Simulation summary

WC run on Au2NaRbSeS (space group Amm2) finished: computed electronic band gap = 1.54 eV
DD-PBE0 run on Na2CaGeCl6 (space group R3), -2.25% biaxial strain in the (0001) plane finished: computed electronic band gap = 6.21 eV
r2SCANh run on AgSrO2 (space group C2/m) finished: computed electronic band gap = 1.54 eV
r2SCAN+SOC run on InZnLaCa (space group F-43m) finished: computed electronic band gap = 0.00 eV
HSE06+D3(BJ) run on Al4TeSeS2 (space group R3m), at 2 GPa finished: computed electronic band gap = 0.80 eV
mBJ run on AlScBeSe4 (space group I-4) finished: computed electronic band gap = 2.47 eV
hybrid DFT (HSE06) run on Nb2Ti2CN2 (space group Imm2) finished: computed electronic band gap = 0.00 eV
HISS run on ZnCrF6 (space group R-3), +2.4% uniaxial strain along [0001] finished: computed electronic band gap = 4.50 eV
HSE06+D3(BJ) run on Al4Te4BrClI2 (space group P1) finished: computed electronic band gap = 2.59 eV
hybrid DFT (HSE06) run on VAg3S2Te2 (space group Cmm2) finished: computed electronic band gap = 1.22 eV
M06-SX run on ilmenite-type LN, under biaxial strain of -2% in the (11-20) plane finished: computed electronic band gap = 6.10 eV; vs measured: unstrained LiNbO3 (R3c): band gap 3.76 eV (powder, diffuse reflectance)
HLE16 run on tungstenite (tungsten disulphide) (space group P63/mmc), under uniaxial strain of -1.5% in the [1-100] direction finished: computed electronic band gap = 1.43 eV; vs measured: WS2 (P63/mmc): band gap 1.3 eV (single crystal, p-type)